At the DFT-PBEsol level, Mg$_{2}$Cd$_{2}$ZnS$_{3}$Se$_{2}$ (P1) shows a CBM effective mass of 0.16 m₀.

According to DFT-PBE, the rhombohedral Sb (10$\bar{1}$1) surface (R$\bar{3}$m) (10.8 Å film) (remark: doubtful) has a density of states within about 0.2 eV of the Fermi energy of 0.147 states/eV per atom.

At the MACE-MPA-0+D3(BJ) (machine-learned potential) level, the neutral v$_{\mathrm{O}}$ defect in ZnO (Immm) (under -1% of biaxial strain in the (110) plane, 32-atom cell, O-rich) shows an E$_{f}$ of 4.88 eV.

At the PET-OMat-S (machine-learned potential) level, the IrNiSi$_{2}$ (100) surface (Pmn2$_{1}$) (3.5 Å film) shows a specific surface energy of 1.69 J/m2.

Experimentally, the (110) surface of GaSb (F-43m) has an ionisation energy of 4.79 eV (single crystal, (110) face, 1x1 surface). According to DFT-r2SCAN, the GaSb (110) surface (13.2 Å film) has an ionization potential of 4.70 eV.

According to DFT-PBEsol, NbWV$_{2}$O$_{8}$ (Cmm2) has a lattice parameter a of 6.622 Å, a unit-cell edge length b of 6.690 Å and a c-axis length of 5.718 Å.

According to rev-vdW-DF2, the neutral v$_{\mathrm{Mo}}$ defect (site 2 of 3) in ordered W$_{0.25}$Mo$_{0.75}$S$_{2}$ (Pmm2) (24-atom cell) (remark: doubtful: the moment doesn't fit the electron count, so bands are partly filled on this k-mesh) has a cell spin magnetic moment of 1.809 μ_B and a max. atomic spin moment m$_{s}$ of 0.249 μ_B.

At the DFT-PBEsol level, the Cl$_{\mathrm{O}}$ defect in nitratine (NaNO$_{3}$) (R$\bar{3}$c) (16.7% Cl) (remark: doubtful) shows a cell spin magnetic moment of 0.143 μ_B and a max. atomic spin moment m$_{s}$ of 0.037 μ_B.

In experiments on bulk Bi2Se2Te (alloy, R-3m), the band gap is 0.25 eV (ARPES at 10-80 K). At the DFT (LDA) level, a sheet of skippenite (Bi2Se2Te) (R-3m) (1 layer) shows a computed min. direct gap of 1.179 eV.

At the DFT-PBE level, the PtPdTe$_{4}$ (001) surface (P2$_{1}$/c) (10.0 Å film) shows a vacuum work function of 3.98 eV.

At the PBE+D3(BJ) level, a sheet of TiS2 (P-3m1) (2 layers) shows an energy of cleavage of 0.56 J/m2.

According to HSE06@PBE, CaCdCl$_{4}$ (C2/m) has a computed min. direct gap of 5.136 eV.

Experimentally, Hf0.5Ti0.5O2 (orthorhombic, Pbcn) has an optical gap of 3.42 eV (film, annealed, indirect allowed transition, XPS Hf:Ti 0.38:0.62, optical absorption). According to PBE0, the N$_{\mathrm{O}}$ defect (next to 2 Ti) in ordered Hf$_{0.5}$Ti$_{0.5}$O$_{2}$ (Pmc2$_{1}$) (6.25% N) (remark: doubtful) has a computed largest gap near E$_{F}$ of 3.227 eV.

According to DFT (LDA), MoAs (P63/mmc) has a density of states within about 0.2 eV of the Fermi energy of 0.486 states/eV per atom.

At the LAK level, ordered Ta$_{0.5}$Nb$_{0.5}$C (P$\bar{6}$) shows a density of states within about 0.4 eV of the Fermi energy of 0.456 states/eV per atom.

At the DFT-PBEsol level, the (11-20) surface of LaYO3 (P3m1) (5.7 Å film) shows a CBM depth below vacuum of 1.36 eV.